DFT results

Calculations on VNb2CN2 in Immm with MACE-MPA-0 (machine-learned potential) (remark: without LO-TO splitting) yield a top optical phonon of 648 cm⁻¹. With PBE+D3(BJ), we obtain for Ca₂ZnAs₂ in I4/mmm, no. 139 (remark: without LO-TO splitting) a top optical phonon of 331 cm⁻¹. Calculations on C in Fd-3m, no. 227 (+1% biaxial strain in the (111) plane, other dimensions held) with PET-OMat-S (machine-learned potential) (remark: without LO-TO splitting) yield a top optical phonon of 1242 cm⁻¹. In experiments on unstrained C (diamond, Fd-3m), the highest zone-centre phonon is 1331 cm⁻¹ (Raman). Calculations on LiAlMn4Se8 in F-43m with SevenNet-l3i5 (machine-learned potential) (remark: not the ground state; without LO-TO splitting) yield a top optical phonon of 320 cm⁻¹. With PET-OMAD-S (machine-learned potential), we obtain for GaSb in P63mc (on the lattice of InSb) (remark: without LO-TO splitting) a top optical phonon of 167 cm⁻¹. When unstrained GaSb (zinc blende, F-43m) is measured, the highest zone-centre phonon is 225.6 cm⁻¹ (Raman scattering). Calculations on Sr₃Nb₂O₈ in R-3m, no. 166 with DFT (r2SCAN) (remark: without LO-TO splitting) yield a top optical phonon of 881 cm⁻¹. With DFT (PBEsol), we obtain for Al₂PAs in R3m, no. 160 (+0.5% biaxial strain in the (0001) plane) (remark: without LO-TO splitting) a top optical phonon of 415 cm⁻¹. With MACE-MPA-0 (machine-learned potential), we obtain for YPbPS in P4/mmm, no. 123 (-4.5% biaxial strain in the (001) plane) (remark: without LO-TO splitting) a top optical phonon of 246 cm⁻¹. Calculations on HfZr₃O₈ in I-42m, no. 121 (at 3 GPa) with SevenNet-l3i5+D3(BJ) (machine-learned potential) (remark: without LO-TO splitting) yield a top optical phonon of 689 cm⁻¹. With PBE+D3(BJ), we obtain for wurtzite HgS in P6₃mc, no. 186 (remark: without LO-TO splitting) a top optical phonon of 281 cm⁻¹. As measured, HgS (cinnabar, P3121) has a highest zone-centre phonon of 347.6 cm⁻¹ (powder, Raman spectroscopy). Calculations on HgZnSeTe in R3m, no. 160 with DFT (r2SCAN) (remark: without LO-TO splitting) yield a top optical phonon of 205 cm⁻¹. Calculations on rocksalt ZrN in Fm-3m, no. 225 with SevenNet-0 (machine-learned potential) (remark: without LO-TO splitting) yield a top optical phonon of 334 cm⁻¹.